{"formula": "SnInSb", "sg": "P3m1, No. 156", "case": "uniaxial strain ∥ [0001]: -1.5%", "xc": "DFT (PBEsol)", "volume [A^3/atom]": 28.3}
{"formula": "SnMgO3", "sg": "P21/m, No. 11", "case": "(001) plane strained biaxially by -1.5%", "xc": "MACE-MPA-0+D3(BJ) (machine-learned potential)", "volume [A^3/atom]": 13.5}
{"formula": "Ga2MnBaGe", "sg": "P4/mmm, No. 123", "case": "(100) plane strained biaxially by +2.4%", "xc": "AM05", "volume [A^3/atom]": 21.2}
{"formula": "Cu2Ir", "sg": "P-62m, No. 189", "xc": "r2SCAN+rVV10", "volume [A^3/atom]": 12.8}
{"formula": "HfPbO3", "sg": "R3m, No. 160", "xc": "hybrid DFT (HSE06)", "volume [A^3/atom]": 14.4, "observed": "HfPbO3 (Pbam): volume 13.97 Å³/atom (diffraction)"}
{"formula": "Zn5S2Te3", "sg": "Imm2", "xc": "PET-MAD-S 1.6 (machine-learned potential)", "volume [A^3/atom]": 24.6}
{"formula": "wurtz-stannite CdAg2SiS4", "xc": "r2SCAN+D4", "volume [A^3/atom]": 21.9}
{"formula": "RbSrIrH6", "sg": "F-43m", "xc": "AM05+SOC", "volume [A^3/atom]": 13.7}
{"formula": "Zn2MgO3", "sg": "I-4m2, No. 119", "case": "at 4 GPa", "xc": "rigid-ion Morse (force field)", "volume [A^3/atom]": 11.5}
{"formula": "rutile TiO2", "case": "at 2.5 GPa", "xc": "DFT (r2SCAN)", "volume [A^3/atom]": 10.3, "observed": "TiO2 (P42/mnm) at ambient pressure: volume 10.38 Å³/atom (diffraction)"}
{"formula": "SiGeN2", "sg": "Pmn21, No. 31", "xc": "DFT (PBEsol)", "volume [A^3/atom]": 13.6}
{"formula": "InMgBr2Cl", "sg": "P4/mmm, No. 123", "xc": "vdW-DF", "volume [A^3/atom]": 30.7}
{"formula": "GaBP2", "sg": "P-4m2", "case": "at 8 GPa", "xc": "PET-OMAD-S (machine-learned potential)", "volume [A^3/atom]": 14.5}
{"formula": "Nb2TaN", "sg": "Cmmm, No. 65", "xc": "DFT (PBEsol)", "volume [A^3/atom]": 14.6}
{"formula": "PbHg4S4Se", "sg": "R3m", "xc": "DFT (r2SCAN)", "volume [A^3/atom]": 28.3}
{"formula": "CsAlSi", "sg": "P-6m2", "xc": "DFT (r2SCAN)", "volume [A^3/atom]": 32.7}